DFT results

Compound  Symmetry  Case  Method  Remark  Result  observed
SnK2Se3  P-1  point defect V_K^{×} (6-fold site), 36-atom cell  DFT (r2SCAN)  doubtful  calculated widest gap near the Fermi level 1.372 eV  -
Cu3PSe4  Pmn2_1  point defect Pd_Cu (site 1 of 2), 1 in 12  DFT (r2SCAN)  -  calculated widest gap near the Fermi level 0.312 eV; calculated gap between filled and empty levels 0.000 eV  undoped Cu3PSe4 (Pmn21): band gap = 1.4 eV (powder, 295 K, diffuse reflectance)
MgAl2O4 spinel  Fd-3m  -  r2SCANh  -  calculated widest gap near the Fermi level 7.080 eV; calculated gap between filled and empty levels 7.080 eV  -
H4CdCN2OCl2  P-1  -  HSE06+D3(BJ)  -  calculated widest gap near the Fermi level 5.266 eV; calculated gap between filled and empty levels 5.266 eV  -
WV2HfO10  P4  point defect Ti_V, 1 in 4  mTASK  -  calculated widest gap near the Fermi level 2.050 eV; calculated gap between filled and empty levels 0.126 eV  -
TlPS3  Immm  -  GW (G₀W₀@r2SCAN)  -  calculated widest gap near the Fermi level 3.314 eV; calculated gap between filled and empty levels 3.314 eV  -
Zn4Cd12S4AsSe11  P3m1  -  WC  doubtful: the moment doesn't fit the electron count, so bands are partly filled on this k-mesh  calculated widest gap near the Fermi level 0.258 eV; calculated gap between filled and empty levels 0.000 eV  -
SnHfO4  P-42_1m  point defect Ga_Sn, 1 in 4  RS-DDH  -  calculated widest gap near the Fermi level 4.009 eV; calculated gap between filled and empty levels 0.839 eV; largest spin moment on one atom 0.210 μB  -
HfAgKF6  P312  point defect He_i^{×}, 27-atom cell  hybrid DFT (HSE06)  -  calculated widest gap near the Fermi level 5.412 eV; calculated gap between filled and empty levels 5.412 eV  -
Fe4Bi2O9  Pbam  -  hybrid DFT (HSE06)  not the ground state  calculated widest gap near the Fermi level 2.865 eV; calculated gap between filled and empty levels 2.865 eV; largest spin moment on one atom 4.188 μB  optical gap = 2.13 eV (mullite-type, powder, direct transition, calcined above 873 K, diffuse reflectance), ordered moment = 3.73 μB (single crystal, for Fe, 15 K, single-crystal neutron diffraction)
WYN3  Pm  point defect Si_N (site 2 of 3), 1 in 21  DFT (r2SCAN)  -  calculated widest gap near the Fermi level 0.385 eV; calculated gap between filled and empty levels 0.000 eV  -
Fe2Zn13S6Se9  P1  close pair  hybrid DFT (HSE06)  -  calculated widest gap near the Fermi level 2.464 eV; calculated gap between filled and empty levels 2.464 eV; net spin moment of the cell 8 μB; largest spin moment on one atom 3.575 μB  -
y-Y2Si2O7  -  point defect Lu_Y, 1 in 8  hybrid DFT (HSE06)  -  calculated widest gap near the Fermi level 7.038 eV; calculated gap between filled and empty levels 7.038 eV  -
PdFeCl4  I-4  neutral Fe-on-Pd antisite, 24-atom cell  hybrid DFT (HSE06)  doubtful: the result may owe much to the strain of another method's geometry  calculated widest gap near the Fermi level 1.486 eV; calculated gap between filled and empty levels 1.486 eV  -
TiC2O6  P2_1/c  -  DD-RSH-CAM  -  calculated widest gap near the Fermi level 5.457 eV; calculated gap between filled and empty levels 5.457 eV  -
Ni2SiO4 spinel  -  point defect F_O, 1 in 16  HISS  doubtful  calculated widest gap near the Fermi level 2.585 eV  -
cristobalite-like GeSe2  I-42d  -  DFT (r2SCAN)  -  calculated widest gap near the Fermi level 2.005 eV; calculated gap between filled and empty levels 2.005 eV  GeSe2 (amorphous): optical gap = 2.1 eV (298 K)
IrWHf2O8  Cmmm  point defect O_i^{×}, 24-atom cell  DFT (PBEsol)  -  calculated widest gap near the Fermi level 0.939 eV; calculated gap between filled and empty levels 0.939 eV  -
Mg5CrSi6O18  Ima2  far pair  DFT (PBEsol)  doubtful  calculated widest gap near the Fermi level 1.685 eV  -
MgSb2F8  -  point defect V_Sb^{×} in a sheet, 33-atom cell  DFT (PBEsol)  -  calculated widest gap near the Fermi level 3.978 eV; calculated gap between filled and empty levels 0.000 eV  -
hexagonal GaYO3  P6_3cm  point defect Hf_Ga, 1 in 6  hybrid DFT (HSE06)  doubtful: the k-mesh, or the interpolation on it, may be too coarse  calculated widest gap near the Fermi level 3.951 eV  -
alpha-Al2O3  R-3c  -  TASK  -  calculated widest gap near the Fermi level 8.794 eV; calculated gap between filled and empty levels 8.794 eV  band gap = 8.8 eV (α, direct)
pseudowollastonite-type SrSiO3  -  point defect Ge_O (site 4 of 5), 1 in 18  DFT (PBEsol)  doubtful  calculated widest gap near the Fermi level 1.181 eV  -
Ga4Al3P3As4  R3m  neutral As vacancy (site 3 of 4), 42-atom cell  hybrid DFT (HSE06)  doubtful: a hybrid seldom loses a moment, so this one has probably kept a false state from its start  calculated widest gap near the Fermi level 0.940 eV; calculated gap between filled and empty levels 0.000 eV; net spin moment of the cell 0.000 μB; largest spin moment on one atom 0.000 μB  -